DFT results

TiTaSiGe in Pmmm was studied in MACE-MPA-0 (machine-learned potential) (remark: without LO-TO splitting), where its highest zone-center phonon frequency equals 354 cm⁻¹.
tetragonal Hf1 S8 V1 Zr2 in P4̄m2 was studied in MACE-MPA-0 (machine-learned potential) (remark: without LO-TO splitting), where its highest zone-center phonon frequency equals 323 cm⁻¹.
rhombohedral Al1 Cu1 in R3̄m was studied in PW91 (remark: without LO-TO splitting), where its highest zone-center phonon frequency equals 324 cm⁻¹.
GeSn2SSe2 in P3m1 was studied in PET-OMAD-S (machine-learned potential) (remark: without LO-TO splitting), where its highest zone-center phonon frequency equals 201 cm⁻¹.
SnSe in Cmcm (-0.5% uniaxial strain along [100]) was studied in rVV10 (remark: without LO-TO splitting), where its highest zone-center phonon frequency equals 154 cm⁻¹.
Within LDA, GaS in R-3m (-2% uniaxial strain along [1-100]) (remark: without LO-TO splitting) is found to have a highest zone-center phonon frequency of 376 cm⁻¹. As measured, GaS (3R rhombohedral R-3m) has a highest zone-centre phonon of 362 cm⁻¹ (film, Raman).
Within PBE, orthorhombic Nb1 Si2 V1 in Pmmm (remark: without LO-TO splitting) is found to have a highest zone-center phonon frequency of 421 cm⁻¹.
tetragonal Al1 As2 In2 Sb1 in I4̄m2 (-2% equibiaxial strain in (001)) was studied in PBE (remark: without LO-TO splitting), where its highest zone-center phonon frequency equals 327 cm⁻¹.
tetragonal Ag1 Cl2 Cu1 in P4̄m2 (under 2 GPa pressure) was studied in PBEsol (remark: without LO-TO splitting), where its highest zone-center phonon frequency equals 259 cm⁻¹.
Within PBE+rVV10L, Cs2PdC2 in P-3m1 (remark: without LO-TO splitting) is found to have a highest zone-center phonon frequency of 1815 cm⁻¹. In the lab, it shows a highest zone-centre phonon of 1841 cm⁻¹ (powder, Raman).
Within MACE-MPA-0 (machine-learned potential), tetragonal Ir1 Ru1 in P4/mmm (+1.5% equibiaxial strain in (001)) (remark: without LO-TO splitting) is found to have a highest zone-center phonon frequency of 129 cm⁻¹.
Within PET-OMat-S (machine-learned potential), cubic Ba1 Bi1 Pt1 in P2₁3 (remark: without LO-TO splitting) is found to have a highest zone-center phonon frequency of 142 cm⁻¹.
Within PBEsol, anatase TiO2 in I41/amd (remark: without LO-TO splitting) is found to have a highest zone-center phonon frequency of 621 cm⁻¹. Experiment gives it a highest zone-centre phonon of 639 cm⁻¹ (anatase, powder, Raman).
GaAs in R-3m (on the lattice of GaP) was studied in PBEsol (remark: without LO-TO splitting), where its highest zone-center phonon frequency equals 316 cm⁻¹. In experiments on unstrained GaAs (F-43m), the highest zone-centre phonon is 269.1 cm⁻¹ (polycrystal, 295 K, micro-Raman).
Within PBEsol, 4H-silicon carbide in P6₃mc (-2.4% equibiaxial strain in (0001)) (remark: without LO-TO splitting) is found to have a highest zone-center phonon frequency of 932 cm⁻¹. Experiment gives unstrained SiC (3C (zinc blende), F-43m) a highest zone-centre phonon of 797.5 cm⁻¹ (292 K, FTIR reflectance).
trigonal Bi1 Ge1 S7 Sb3 in P3m1 was studied in rVV10 (remark: without LO-TO splitting), where its highest zone-center phonon frequency equals 266 cm⁻¹.
Within PET-MAD-S 1.6 (machine-learned potential), rhombohedral Y₂O₃ (yttrium oxide) in R3̄c (in the In₂O₃ lattice) (remark: without LO-TO splitting) is found to have a highest zone-center phonon frequency of 698 cm⁻¹. When unstrained Y2O3 (Ia-3) is measured, the highest zone-centre phonon is 592 cm⁻¹ (powder, Raman).
double perovskite Cs₂AgInF₆ was studied in PBEsol (remark: doubtful; without LO-TO splitting), where its highest zone-center phonon frequency equals 472 cm⁻¹.
Cu3Au-type PtCu₃ was studied in PBE (remark: without LO-TO splitting), where its highest zone-center phonon frequency equals 223 cm⁻¹.
Within PBE, rhombohedral Cu3 Li1 O2 in R3̄m (remark: without LO-TO splitting) is found to have a highest zone-center phonon frequency of 680 cm⁻¹.
Within MACE-MPA-0 (machine-learned potential), NaScO2 in I41/amd (remark: without LO-TO splitting) is found to have a highest zone-center phonon frequency of 452 cm⁻¹.
TiV in R-3m was studied in PET-MAD-S 1.6 (machine-learned potential) (remark: without LO-TO splitting), where its highest zone-center phonon frequency equals 245 cm⁻¹.
Al3Ta3N8 in P-6 was studied in SevenNet-l3i5 (machine-learned potential) (remark: without LO-TO splitting), where its highest zone-center phonon frequency equals 882 cm⁻¹.
orthorhombic BaSrTi₂O₆ (BST50) in Amm2 (uniaxial [001] strain of -4.5%) was studied in PBEsol (remark: without LO-TO splitting), where its highest zone-center phonon frequency equals 693 cm⁻¹.
Within MACE-MPA-0 (machine-learned potential), a 2D slab of GeS (germanium monosulfide) (under an in-plane biaxial strain of +2%) (remark: without LO-TO splitting) is found to have a highest zone-center phonon frequency of 307 cm⁻¹.
NaLiS2 in P3m1 was studied in PBEsol (remark: without LO-TO splitting), where its highest zone-center phonon frequency equals 457 cm⁻¹.
β-cristobalite silica in I4̄2d (under 2.5 GPa pressure) was studied in PBE (remark: without LO-TO splitting), where its highest zone-center phonon frequency equals 1072 cm⁻¹. Measurements on SiO2 (P42/mnm) at ambient pressure find a highest zone-centre phonon of 966.2 cm⁻¹ (Raman).
Within SevenNet-0+D3(BJ) (machine-learned potential), MgZr2O5 in Cmcm (remark: without LO-TO splitting) is found to have a highest zone-center phonon frequency of 690 cm⁻¹.
tetragonal Cl3 Cs2 I3 Pb2 in P4̄m2 was studied in PET-MAD-S 1.6 (machine-learned potential) (remark: without LO-TO splitting), where its highest zone-center phonon frequency equals 219 cm⁻¹.
AgCuO in Cmme (+3.6% uniaxial strain along [001]) was studied in PBE (remark: without LO-TO splitting), where its highest zone-center phonon frequency equals 650 cm⁻¹.
Within SevenNet-l3i5 (machine-learned potential), hexagonal potassium antimonide (-1% equibiaxial strain in (0001)) (remark: without LO-TO splitting) is found to have a highest zone-center phonon frequency of 126 cm⁻¹.
ZnSiN2 in P3m1 was studied in MACE-MPA-0 (machine-learned potential) (remark: without LO-TO splitting), where its highest zone-center phonon frequency equals 963 cm⁻¹.